DFT results

r2SCAN predicts that Ti2WGe2 in P4/mbm, no. 127 has an elastic shear modulus of 89 GPa and an elastic modulus (E) of 228 GPa. HSE06 gives Zn2GeO4 in Pnma, no. 62 (remark: without LO-TO splitting) an ω_max(Γ) of 839 cm⁻¹. As measured, Zn2GeO4 (R-3) has a highest zone-centre phonon of 802 cm⁻¹ (micro-Raman). r2SCAN gives Ba3Sb2P in P-62m (temperature: 600, carriers: electrons, doping: 19) an AMSET n-type PF_best/PF_worst at 600 K and the optimal doping for the best axis of 198.6, a peak n-type ZT at 600 K with an assumed lattice thermal conductivity of 0.59, a deformation potential Ξ of the conduction band of 2.8 eV, an electronic relative permittivity εel provided to AMSET of 8.2, a relative permittivity εr (static, AMSET input) of 13.3 and an effective polar phonon frequency in energy units of 19 meV. r2SCAN, averaged at 300 K, over all directions predicts that CaZnO2 in Pnma, no. 62 has an average hole effective mass of 1.59 m0. r2SCAN predicts that ZnTi3N2 in P63/mmc has a bulk modulus of 176 GPa. r2SCAN, with independent particles predicts that LiMg2Ga in Fm-3m has a k_film(365 nm) of 4.13 and a n (film, λ = 365 nm) of 1.04. r2SCAN predicts that pyrochlore Tb2Sn2O7 has a volume per atom of 12.8 Å3/atom. HSE06 predicts that Mg2Ge3O8 in C2/m, no. 12 has a static dielectric constant κ of 9.3.